Computed values

ReSTe in P-6m2
functional: r²SCAN
electronic DOS in a window of about ±0.2 eV centered on the Fermi energy: 0.818 states/eV per atom

orthorhombic Ge1 Si1 V2 in Pmmm
functional: PET-OMAD-S (machine-learned potential)
formation energy per atom: -0.3 eV atom⁻¹

trigonal Al1 C1 Ga1 O1 in P3m1
functional: revPBE
theoretical band gap: 0.0 eV

orthorhombic C1 N1 Zr2 in Pnma
functional: r²SCAN
formation energy per atom: -1.4 eV atom⁻¹

monoclinic Co4 Ni1 Si10 in C2/m
functional: MACE-MPA-0 (machine-learned potential)
V/N: 13 Å3/atom

rhombohedral germanium(II) telluride
functional: PBE
V/N: 28 Å3/atom
experimental value: GeTe (Fm-3m): volume 27.27 Å³/atom (diffraction)

Sn5ZnO6 in Pmm2, -2% uniaxial strain along [010]
functional: PBE+D3(BJ)
electron band mass: 0.49 m0

K2Al3Ga3 in R3m
functional: PBEsol
ρ: 3.517 g/cc
mean nearest-neighbour (NN) spacing: 2.830 Å
a: 5.071 Å
unit cell dimension c: 23.42 Å
average distance from the Al site to its 14 nearest neighbors: 3.254 Å

tetragonal Al1 Bi1 Hg1 Te4 in I-4, keeping the HgInAlTe4 lattice
functional: PBEsol
electronic DOS in a window of about ±0.2 eV centered on the Fermi energy: 0.111 states/eV per atom

cubic Al4 N1 P3 in P-43m
functional: PET-MAD-S 1.6 (machine-learned potential)
Vickers hardness predicted by an empirical model: 9.403 GPa
longitudinal wave speed c_L in a polycrystal: 8.548 km/s
v_t (polycrystal): 4.936 km/s
θ_D from the mean sound velocity: 629.0 K

tetragonal La1 Lu1 N2 in P4/mmm
functional: PBEsol
electronic DOS in a window of about ±0.2 eV centered on the Fermi energy: 0.121 states/eV per atom

hexagonal Cu6 Ir3 Pt1 in P-6m2, (0001)-plane biaxial strain: +2.4%, cell clamped out of plane
functional: PBEsol
mean nearest-neighbour (NN) spacing: 2.594 Å
minimum distance from Cu to its nearest neighbors: 2.547 Å
largest Cu–ligand distance in the first coordination shell: 2.711 Å

rhombohedral Bi2 Cu1 Li1 S6 in R3, (0001) plane strained biaxially by -1.2%
functional: PBEsol
electronic DOS in a window of about ±0.2 eV centered on the Fermi energy: 0.700 states/eV per atom
E_strain: 1.395 meV per atom
half-trace of the in-plane stress tensor (compression negative): -0.805 GPa

Fe4Co3Ni in P4/mmm, +1.12% shear strain between [100] and [001]
functional: MEAM (force field)
E_strain: 0.660 meV per atom
shear stress τ: 1.623 GPa

AgAu2Sn in F-43m
functional: PBE
⟨v_F⟩: 9.472 10⁵ m/s

WSSe, sheet, +2% biaxial strain in its plane
functional: PET-OMat-S+D3(BJ) (machine-learned potential)
E_strain: 11.49 meV per atom
average in-plane stress σ_2D (+ tensile, − compressive): 2.944 N/m

rhombohedral Li2 Nb1 Se6 Ta1 in R3
functional: PBEsol
V/N: 21 Å3/atom

rhombohedral Cd1 Mg3 O8 Si1 Sn1 in R3m
functional: PBEsol
electron band mass: 0.29 m0

In3Ga2Al3N8 in P3m1
functional: r²SCAN
V/N: 13 Å3/atom

HoFe2Al2Ge in P6/mmm
functional: PBE
V/N: 16 Å3/atom

tetragonal Al3 Ga1 P2 Sb2 in P-4m2, (001)-plane biaxial strain: +3%, cell clamped out of plane
functional: GW (G0W0@PBE)
theoretical E_g^dir: 1.208 eV

GeSi6 in R3m
functional: GFN1-xTB (tight binding)
V/N: 22 Å3/atom

orthorhombic Ge1 Mo1 Si1 Zr1 in Pmmm
functional: r²SCAN
V/N: 17 Å3/atom

monoclinic Fe1 O6 Ru1 Sb2 in C2/m, P = 5 GPa
functional: PET-OMat-S (machine-learned potential)
V/N: 12 Å3/atom